DFT results

formula; space group; functional; result; experiment
ScCuSi; Pnma; PBE; calculated E_gap 0.00 eV; -
OsK2Br6; I4/mmm, tetragonal; r2SCAN; magnetization M 0.00 μB per atom; -
MgCu2-type Ni2Pr; -; PBE; incompressibility 106 GPa; -
TaAgCl6; R-3, rhombohedral; r²SCAN+rVV10; atomic volume 24.0 Å³/atom; -
antiperovskite Ca3SnO; Pm-3m; HSE06; calculated E_gap 0.37 eV; -
BeW5TaGe; Pmm2, orthorhombic; r2SCAN; calculated E_gap 0.00 eV; -
AgSrP; P6_3/mmc, hexagonal; HSEsol; "calculated minimum direct energy gap 0.66 eV; ρ_calc 5.52 g/cm³"; -
NiTm2BaO5; Immm, orthorhombic; PBE; atomic volume 13.4 Å³/atom; volume 13.41 Å³/atom (diffraction)
AlCdLiF6; R-3, rhombohedral; r²SCAN+rVV10; "ρ_calc 4.14 g/cm³; energy relative to competing phases 122 meV atom⁻¹; cohesive energy per atom 4.52 eV/atom"; -
TiFeF7; Imma, orthorhombic; r²SCAN+U; "ρ_calc 3.00 g/cm³; energy relative to competing phases 40 meV atom⁻¹"; -
Au2RbAs; Pnma, orthorhombic; r2SCAN; "ρ_calc 6.63 g/cm³; energy relative to competing phases 14 meV atom⁻¹; cohesive energy per atom 3.00 eV/atom"; -
Sr12O26; P-1, triclinic; r2SCAN; "ρ_calc 4.36 g/cm³; energy relative to competing phases 29 meV atom⁻¹; cohesive energy per atom 4.47 eV/atom"; -
BiCaO2Cl; Cmcm, orthorhombic; HSE06+D3; "calculated minimum direct energy gap 4.94 eV; ρ_calc 5.96 g/cm³; energy relative to competing phases 13 meV atom⁻¹"; -
SrCuSF; P4/nmm; DD-r²SCANH with spin-orbit coupling; calculated E_gap 3.65 eV; band gap 3.1 eV
Be4MnTi; F-43m, cubic; r2SCAN; "maximum on-site magnetic moment 2.42 μ_B; magnetisation μ_0M 0.20 T; absolute DOS spin polarization at E_F 100 %; magnetic energy difference ΔE = E_other − E_FM (lowest-energy other order) 128.5 meV per magnetic atom"; -
Ca2SrSbN; P4/mmm, tetragonal; r2SCAN; magnetization M 0.00 μB per atom; -